Simulation summary

We ran SG4 on CeCs2Cl6 in P-3m1 and found that its compression modulus is 9 GPa.
When Sc4MoIr3 in I4/mmm is calculated with GGA-PBEsol, the elastic tensor component C33 is 234.9 GPa, the elastic tensor component C44 is 71.88 GPa, the Poisson's ratio (Voigt–Reuss–Hill average) is 0.327, the speed of sound (longitudinal, polycrystalline) is 4.774 km/s, the transverse sound velocity vt of the polycrystalline aggregate is 2.421 km/s and the θD from the mean sound velocity is 317.7 K.
When Sn3SiS4Se4 in P2/m (in the Sn3GeS4Se4 lattice) is calculated with evGW0@r2SCAN, the computed direct gap Eg,dir is 1.926 eV.
When CSe2 in P42/mnm (+1.5% shear strain between [110] and [001]) is calculated with PBEsol+D3, the effective mass of electrons is 0.83 m₀.
When BaTeWO6 in P3 is calculated with r²SCAN (remark: doubtful: two programs disagree under PBEsol), the effective mass of electrons is 1.39 m₀.
We ran HSE on Fe2Ni3Co5 in Amm2 (in the Co5Ni3Pt2 lattice) and found that its computed Eg is 0.00 eV.
We ran r2SCAN+D3(BJ)-ATM on C10H10Br4N2Zn in P21/c (on the lattice of C10H10Cl4N2Zn) (remark: doubtful) and found that its hole eff. mass (directional harmonic avg.) is 3.518 m₀.
When Ba2SiS4 in Ama2 is calculated with GGA-PBEsol, the effective mass of electrons is 0.87 m₀.
We ran optPBE-vdW on AlCuNiIr in Pmmm and found that its formation energy from the elements is -0.38 eV/atom.
We ran MACE-MPA-0 (machine-learned potential) on Na2CsAs in R-3m and found that its volume per atom is 35.5 Å³ per atom.
When γ′-Ni3Ti is calculated with HSE (remark: doubtful: it includes the strain energy of another functional's geometry), the ΔE relative to P63/mmc is 19.77 meV atom⁻¹.
Measurements on SiC (P63mc) find a C33 of 553 GPa (4H, 300 K), a C44 of 163 GPa (4H, 300 K), a Poisson's ratio of 0.14 (4H), a Knoop hardness of 24.47 GPa (4-layer polytype, ceramic, 300 g load, mixed 4H/6H, powder with 0.22 wt% O) and a longitudinal speed of sound of 13.5 km/s (4H). Measurements on SiC (phase not stated) find a transverse speed of sound of 7220 m/s, or 7.22 km/s (ceramic, sintered, high density plate, ultrasound). We ran HSE on 4H-SiC in P63mc and found that its elastic tensor component C33 is 581.6 GPa, its elastic tensor component C44 is 172.3 GPa, its Poisson's ratio (Voigt–Reuss–Hill average) is 0.163, its calculated Vickers hardness (empirical relation) is 30.58 GPa, its speed of sound (longitudinal, polycrystalline) is 12.46 km/s and its transverse sound velocity vt of the polycrystalline aggregate is 7.901 km/s.
We ran rev-vdW-DF2 on pyrite-type MnTe2 in Pa-3 and found that its magnetic moment is 0.36 μB/atom.
When Na2SnBr4 in Cmmm is calculated with r²SCAN (remark: doubtful), the hole eff. mass (directional harmonic avg.) is 1.346 m₀.
As measured, unstrained AuTi (Pm-3m) has a volume of 17.23 Å³/atom (diffraction). When B19 AuTi (-0.75% uniaxial strain parallel to [010]) is calculated with PET-OMat-S (machine-learned potential), the volume per atom is 17.1 Å³ per atom.
We ran r2SCAN-L on Sn2NbSe3S3 in R3 (remark: doubtful: it includes the strain energy of another functional's geometry) and found that its formation energy from the elements is -0.62 eV/atom.